DFT results

formula & symmetry & system & functional & remark & volume per atom [A^3/atom] & experiment \\
\hline
PbGe₅C₂ & No. 156 & at 16 GPa & SCAN & - & 15 & - \\
CdV₂As₂O₁₀ & No. 43 & - & PBE+U & - & 12 & - \\
cubic NaTaO₃ & No. 221 & - & r2SCAN & - & 12 & volume 12.15 Å³/atom (diffraction) \\
ordered Ga₀.₈₇₅Al₀.₁₂₅N & No. 115 & - & MACE-MPA-0 (machine-learned potential) & - & 12 & - \\
TaNb₂C₃ & No. 71 & -2% biaxial strain in the (001) plane & LDA & - & 11 & - \\
ordered Hf₀.₂₅Ti₀.₇₅O₂ & No. 65 & - & PBE & - & 11 & - \\
ordered Ge₀.₅Si₀.₅O₂ & No. 20 & +1% biaxial strain in the (010) plane & MACE-MPA-0 (machine-learned potential) & - & 16 & - \\
NbWMo₂S₈ & No. 187 & - & PBE+D3(BJ) & - & 18 & - \\
Mg2SnGeO6 & R3 & - & rigid-ion Morse (force field) & - & 10 & - \\
LaF₃ & No. 62 & - & PET-OMAD-S (machine-learned potential) & - & 15 & LaF3 (P-3c1): volume 13.74 Å³/atom (diffraction) \\
ordered Zr₀.₅Ti₀.₅O₂ & No. 8 & - & rigid-ion Morse (force field) & - & 14 & - \\
trirutile Cr₂TeO₆ & - & -0.75% biaxial strain in the (001) plane & MACE-MPA-0 (machine-learned potential) & not the ground state & 11 & unstrained Cr2TeO6 (P42/mnm): volume 10.35 Å³/atom (diffraction) \\
ordered Cd₀.₅Zn₀.₅S & No. 46 & -4.5% biaxial strain in the (100) plane & Stillinger-Weber (force field) & - & 21 & - \\
CsCl-type HfPd & - & - & r2SCAN & - & 18 & - \\
MgCuPBr & No. 25 & - & PBEsol & - & 23 & - \\
Si₃C & No. 156 & +0.8% biaxial strain in the (0001) plane & PBEsol & - & 15 & - \\
RuIr & No. 164 & - & MACE-MPA-0 (machine-learned potential) & - & 14 & - \\
ordered GaP₀.₂₅As₀.₇₅ & No. 160 & +1% biaxial strain in the (0001) plane & PET-OMat-S (machine-learned potential) & - & 23 & - \\
ordered HgTe₀.₅S₀.₅ & No. 8 & - & PBEsol & - & 30 & - \\
ZnSnN2 & R3m & - & PBEsol & - & 14 & - \\
LuIn₃ & No. 221 & -3.6% biaxial strain in the (001) plane & PBEsol & - & 22 & unstrained LuIn3 (Pm-3m): volume 23.59 Å³/atom (diffraction) \\
KMgH₃ & No. 221 & - & SevenNet-l3i5 (machine-learned potential) & - & 13 & volume 13.04 Å³/atom (diffraction) \\
CdZn4S5 & P3m1 & +2% biaxial strain in the (0001) plane & SevenNet-l3i5+D3(BJ) (machine-learned potential) & - & 21 & - \\
MnCu₃ & No. 65 & -1.5% uniaxial strain along [010] & SevenNet-0 (machine-learned potential) & not the ground state & 12 & - \\